Q: What does r2SCAN+rVV10 give for RuO2 in P42/mnm (-2.4% biaxial strain in the (001) plane)?
A: The density of electronic states g(E) within roughly 0.2 eV on either side of the Fermi level is 0.440 states/eV per atom.

Task: estimate the MACE-MPA-0 (machine-learned potential) result for ordered CsAg<sub>4</sub>Te<sub>1.5</sub>Se<sub>1.5</sub> in Pmm2.
Answer: volume per atom 28 Å3/atom

Task: estimate the PBE+D3(BJ)-ATM+SOC result for HgTe in P3221 (+2% biaxial strain in the (0001) plane) (remark: without LO-TO splitting).
Answer: highest Γ-point phonon frequency 167 1/cm
When HgTe (zinc blende, F-43m) is measured, the highest zone-centre phonon is 116 cm⁻¹ (film, 1.5 K, resonant Raman scattering).

Q: What does DFT-r2SCAN give for honeycomb-ordered Na<sub>3</sub>SbNi<sub>2</sub>O<sub>6</sub>?
A: The calculated E<sub>CBM</sub> − E<sub>VBM</sub> over the mesh k-points only (may exceed the true E<sub>g</sub>, taken as 0 if below 0.1 eV) is 2.27 eV.

Q: What does DFT-r2SCAN give for marcasite FeTe2 in Pnnm (remark: doubtful: it includes the strain energy of another functional's geometry)?
A: The formation energy is -0.1 eV atom⁻¹.
Measurements on it find a formation enthalpy of -17.2 kcal/mol (298 K).

Task: estimate the revTPSS result for Pb<sub>2</sub>TiNbO<sub>6</sub> in P4/mmm (remark: doubtful: it includes the strain energy of another functional's geometry).
Answer: formation energy -2.1 eV atom⁻¹

Q: What does DFT-PBEsol give for ordered Sn<sub>0.5</sub>Ge<sub>0.5</sub>Te in P4/mmm (+1% biaxial strain in the (100) plane)?
A: The lowest optical phonon frequency at Γ (imaginary shown as negative) is -94.10 1/cm.

Q: What does DFT-PBE give for a sheet of In4Ga2Se5S (+1.5% biaxial strain in its plane) (remark: doubtful)?
A: The electron affinity χ is 4.4 eV.

Q: What does PET-OMat-S (machine-learned potential) give for TiNi<sub>3</sub>GeSi<sub>3</sub> in Pm (remark: doubtful: it relaxed to a cell whose proportions differ from the given one's by over 8%)?
A: The formation energy is -0.3 eV atom⁻¹.

Q: What does DFT-r2SCAN give for LiCo2Sn in Fm-3m?
A: The lowest optical phonon frequency at Γ (imaginary shown as negative) is 207.8 1/cm.

Q: What does DFT-r2SCAN give for Al3B5N8 in Cm (+2% uniaxial strain along [100])?
A: The volume per atom is 8 Å3/atom.

Task: estimate the EAM (force field) result for Fe<sub>6</sub>PtNi in P4/mmm (-2% biaxial strain in the (001) plane) (remark: doubtful: it relaxed to a cell whose proportions differ from the given one's by over 8%).
Answer: E<sub>strained</sub> − E<sub>unstrained</sub> 5.445 meV/atom and half-trace of the in-plane stress tensor (compression negative) -3.657 GPa

Task: estimate the HSE06@PBE result for zinc-blende aluminium phosphide in F-43m (+1% biaxial strain in the (001) plane).
Answer: calculated energy band gap 2.2 eV
As measured, unstrained AlP (zincblende, F-43m) has a band gap of 2.45 eV (298 K, indirect).

Q: What does SevenNet-l3i5+D3(BJ) (machine-learned potential) give for M'-yttrium orthotantalate (started as Pc)?
A: The relative energy E<sub>rel</sub> (reference: P2/c structure) is 0.00 meV/atom.

Task: estimate the DFT-PBE result for LiMg<sub>2</sub> in P6<sub>3</sub>/mmc (-2% uniaxial strain along [0001]) (remark: doubtful).
Answer: density of electronic states g(E) within roughly 0.2 eV on either side of the Fermi level 0.383 states/eV per atom

Q: What does r2SCAN+rVV10 give for BiSbSe<sub>3</sub> in Pnma?
A: The calculated smallest valence-to-conduction band gap at the same k-point is 1.085 eV.